Simulation summary

At the DFT (PBEsol) level, the thallium barium cadmium oxide Tl2BaCd2O4 in C2/m, monoclinic (remark: doubtful) shows an average high-frequency dielectric constant of 6.553 and a long-wavelength refractive index n_∞ averaged over polarisation directions of 2.560.
According to PBEsol+D3, ordered AlSe0.5S0.5 in R3m, rhombohedral has a B_0 of 35 GPa.
At the MACE-MPA-0 (machine-learned potential) level, CdGaAsSe in R3m, rhombohedral shows a ΔH_f of -0.44 eV atom⁻¹.
At the DFT (PBEsol) level, TaBiV2O10 in Amm2 (remark: doubtful) shows a directionally averaged hole effective mass (harmonic mean) of 1.899 m_e.
According to PET-OMat-S+D3(BJ) (machine-learned potential), Cs2TaSBr5 in I4mm, tetragonal has a B_0 of 13 GPa.
At the evGW0@r²SCAN level, the gallium aluminum antimonide GaAl2Sb3 in P3m1, trigonal (pressurized to 4 GPa) shows a calculated minimum vertical band gap of 1.706 eV.
At the DFT (r2SCAN) level, MgNaAgSnS4 in I-4, tetragonal ([001] axis strained uniaxially by +2.4%) shows a calculated minimum vertical band gap of 1.932 eV.
At the DFT (r2SCAN) level, the lead silver selenide PbAg2Se2 in P-3m1, trigonal shows a ΔH_f of -0.33 eV atom⁻¹.
At the DFT (PBEsol) level, TlCuAgInCl6 in R3 shows a static ε_r of 10.0.
At the vdW-DF3-opt2 level, InSiS3 in P-31m, trigonal ((0001) plane strained biaxially by -1%) (remark: without LO-TO splitting) shows a top zone-centre optical mode of 567 cm-1.
According to PBEsol0, Zn2BN2Cl in C2/c has a min. optical phonon freq. at Γ (imag. as negative) of 68.99 cm-1.
At the DFT (r2SCAN) level, Co4P4SeS3 in R3, rhombohedral shows a crystallographic density D_x of 5.479 g cm⁻³, a mean nearest-neighbor separation of 2.199 Å, a cell length a of 7.724 Å, a cell length c of 9.412 Å, an average distance between S and its 4 nearest neighbours of 2.260 Å and an average distance between Se and its 4 nearest neighbours of 2.311 Å.
At the hybrid DFT (HSE06) level, the lithium lutetium arsenide Li3LuAs2 in C2/m, monoclinic shows a highest Γ-point phonon frequency of the simulation cell of 472.7 cm-1.
According to DFT (LDA), SrYSi in I4/mmm has a density of electronic states g(E) within roughly 0.2 eV on either side of the Fermi level of 0.400 states/eV per atom.
According to AM05, the magnesium gallium nitride MgGaN in P4/nmm, tetragonal has a mean atomic volume of 12.5 Å³/atom.
At the HISS level, Ag3NbS2TeSe in Cm, monoclinic ((001) in-plane biaxial strain of +2%, no out-of-plane cell relaxation) shows a calculated minimum vertical band gap of 2.793 eV.
According to PBEsol+D3(BJ), Sr3S2Te in P-3m1, trigonal has an electron effective mass of 0.37 m_e.
According to DFT (r2SCAN), MgZnO2 in I41/amd (at 2.5 GPa) has a calculated electronic band gap of 2.67 eV. When Mg0.5Zn0.5O (alloy) is measured, the band gap is 4.5 eV (film, metastable solid solution).
According to DFT (r2SCAN), BaPb2V6O18 in C2 (+1.5% shear strain between [001] and [010]) has a min. optical phonon freq. at Γ (imag. as negative) of 31.64 cm-1.
At the DFT (LDA) level, HfSiGe2O8 in Cmm2, orthorhombic (remark: doubtful: it includes the strain energy of another functional's geometry) shows a ΔH_f of -2.70 eV atom⁻¹.
At the HSE03 level, Mg2Cd3S3Se2 in R3m, rhombohedral ((0001) plane strained biaxially by -1.5%) shows a calculated minimum vertical band gap of 1.683 eV.
At the r²SCAN+rVV10 level, Pt2Pd intermetallic in I4/mmm, tetragonal shows a density of electronic states g(E) within roughly 0.2 eV on either side of the Fermi level of 1.810 states/eV per atom and a Fermi velocity averaged over the Fermi surface of 3.469 10⁵ m/s.
At the BEEF-vdW level, RbNaGa2Si2 in P4mm (remark: doubtful) shows a density of electronic states g(E) within roughly 0.2 eV on either side of the Fermi level of 0.156 states/eV per atom.
According to HSE12s, Zn5Ag intermetallic in P4/mmm, tetragonal (in the unit cell of Au5Ag) has a density of electronic states g(E) within roughly 0.2 eV on either side of the Fermi level of 0.295 states/eV per atom.
At the r²SCAN+D3(BJ) level, ZrSSe in P3m1, trigonal ((0001) plane strained biaxially by +2%) shows an ε_⊥ (normal to the (0001) plane) of -0.975 %.
At the MACE-MPA-0 (machine-learned potential) level, Li2InAlSe2S2 in C2, monoclinic shows an arithmetic mean of the Voigt and Reuss shear moduli of 18.58 GPa, a Hill Young's modulus E_H of 47.52 GPa, a highest Γ-point phonon frequency of the simulation cell of 401.3 cm-1, a mixing energy relative to Li2InAlSe4 and Li2InAlS4 in the I-4 structure of 7.546 meV atom⁻¹, an isotropic Poisson ratio (VRH) of 0.279 and a polycrystalline longitudinal sound velocity of 4.254 km/s.
At the DFT (PBEsol) level, Ga2AlNAs2 in Cm, monoclinic shows an elastic-constant Debye temperature T_D of 398.7 K.
According to DFT (PBEsol), rhombohedral KNbO3 (under +3% shear between [11-20] and [1-100]) (remark: without LO-TO splitting) has a top zone-centre optical mode of 572 cm-1. When unstrained KNbO3 (R3m) is measured, the highest zone-centre phonon is 600 cm⁻¹ (A1(TO) frequency).
According to G0W0+BSE, Ba2HgO2Cl2 in C2/m, monoclinic (in the unit cell of Sr2HgO2Cl2) has an exciton binding energy (lowest direct state) of 1.246 eV, an E_X (lowest bright state) of 5.214 eV and a refractive index at 589 nm including excitonic effects of 2.039.
According to DFT (r2SCAN), ScSbO4 in Cmmm, orthorhombic has a ΔH_f of -2.61 eV atom⁻¹.
According to DFT (r2SCAN), LuInSb2O8 in Cm, monoclinic has a min. optical phonon freq. at Γ (imag. as negative) of 79.33 cm-1, an average high-frequency dielectric constant of 3.633 and a long-wavelength refractive index n_∞ averaged over polarisation directions of 1.906.
At the optB88-vdW level, HfPtSSe3 in Pm shows a min. optical phonon freq. at Γ (imag. as negative) of 64.21 cm-1.